Simulation summary

SrGa₂ (strontium digallide) in #191, -4.5% uniaxial strain along [1-100], other dimensions held by r2SCAN -> minimum optical phonon frequency ω_min at the Γ point (imaginary modes negative) 69.06 1/cm
ZnSnO₃ (zinc metastannate) in #12, +1.6% biaxial strain in the (100) plane by PBE0@PBE -> calculated lowest direct bandgap 3.046 eV [lab value: unstrained ZnSnO3 (R-3): optical gap = 3.7 eV (at an unstated temperature, by optical absorption)]
Ge₂Sb₂S₅ in #8, +1% biaxial strain in the (001) plane by r2SCAN -> strain energy E_s 1.217 meV atom⁻¹, mean biaxial stress (tension positive) 0.888 GPa
ScCu₂InO₄ in #12 by PBEsol (remark: doubtful) -> harmonic mean of the directional hole effective masses 3.346 m_e
Mg10GeBi in C2, +2.4% biaxial strain in the (001) plane, other dimensions held by LDA (remark: doubtful) -> strain energy E_s 7.768 meV atom⁻¹
ordered ZnS₀.₅Se₀.₅ in #160 by r2SCAN -> minimum optical phonon frequency ω_min at the Γ point (imaginary modes negative) 45.57 1/cm, one-third of the trace of the high-frequency dielectric tensor 5.871, n_avg (long-wavelength limit, mean over directions) 2.423, Δn (n_e − n_o) 0.009
ordered Ge₀.₃₇₅Si₀.₆₂₅ in #8 by PBEsol -> enthalpy of formation 0.0 eV/atom
ordered ZnS₀.₅Te₀.₅ in #115 by HSE06@PBE -> calculated band gap 1.7 eV [lab value: ZnS0.5Te0.5 (alloy): band gap = 2.36 eV]
ScInAl2N4 in P4/mmm by PBEsol -> Voigt–Reuss–Hill shear modulus 152.3 GPa, Young's modulus (Voigt–Reuss–Hill average) 371.1 GPa, elastic constant C11 447.2 GPa, elastic constant C12 61.44 GPa, elastic constant C13 149.0 GPa
Cd3Zn5 in Pmm2 by AM05 -> near-Fermi-level density of states (DOS, window half-width ≈ 0.2 eV) 0.257 states/eV per atom
Ga5P2As3 in I-4m2 by PBEsol -> calculated lowest direct bandgap 1.097 eV [lab value: GaAs0.6P0.4 (alloy, F-43m): band gap = 1.91 eV (300 K)]
TaRuAgAl in #216 by PBE -> atomic volume 16 Å3/atom
LaTiAl₂O₆ in #121 by MACE-MPA-0 (machine-learned potential) -> atomic volume 10 Å3/atom
cubic PbTiO3 in Pm-3m, started as Pm-3m by SevenNet-l3i5 (machine-learned potential) -> atomic volume 13 Å3/atom [lab value: PbTiO3 (P4mm): volume = 12.63 Å³/atom (diffraction)]
NbMoNi₆ in #187, at 2.5 GPa by PBEsol -> near-Fermi-level density of states (DOS, window half-width ≈ 0.2 eV) 0.685 states/eV per atom
ZrTaSiGe in Pm by RPBE -> atomic volume 18 Å3/atom